## Ca<sub>3</sub>Na<sub>2</sub>S<sub>4</sub> in #166
hybrid DFT (HSE06) results
computed smallest direct gap: 4.27 eV

## GaPd<sub>2</sub>Sc in #225
DFT (PBE) results
mass density: 8.33 g/cm3
ΔE vs. competing phases: -43 meV/atom
atomization energy per atom: 4.40 eV/atom
density of states at the Fermi level: 0.51 per eV per atom

## TaKO<sub>3</sub> in #221
DFT (r2SCAN) results
volume: 12.7 Å3/atom
measured: volume 12.69 Å³/atom (298 K, diffraction)

## RbBF4 in P42/nmc
DFT (r2SCAN) results
ΔH<sub>f</sub>: -3.24 eV/atom
measured: RbBF4 (Pnma): formation enthalpy -3.247 eV/atom (298.15 K, National Bureau of Standards critical evaluation of thermochemical measurements)

## ZrGa2Al in I4/mmm, (114) surface
DFT (r2SCAN) results
vacuum work function: 4.23 eV

## CuLaSi in #109
DFT (r2SCAN) results
ΔH<sub>f</sub>: -0.65 eV/atom

## SnAs<sub>2</sub>O<sub>7</sub> in #148
r²SCAN+rVV10 results
computed bandgap energy: 3.54 eV

## PtTe in R-3m, (0001) surface
r²SCAN+rVV10 results
vacuum work function: 4.48 eV

## PdNa<sub>2</sub>H<sub>6</sub> in #225
r²SCAN+rVV10 results
net magnetic moment μ: 0.00 μB/atom

## AuPdBa<sub>2</sub>(2 1 1) in #225
DFT (r2SCAN) results
E<sub>surf</sub>: 0.51 J/m2

## SiC: 4H-SiC with 2 N added and 3 C removed, in charge state +2, structure 82772c
DFT (r2SCAN) results
ΔE vs. initial structure: -0.37 eV

## GaAs, doped with 10^17.5 cm⁻³ Cd, grown at 675 °C with anion share 0.4
r²SCAN results
log₁₀ of the free-hole density n<sub>h</sub> in cm⁻³: 17.44
acceptor transition level relative to the VBM: 0.0278 eV
chemical-potential supersaturation: -0.591 eV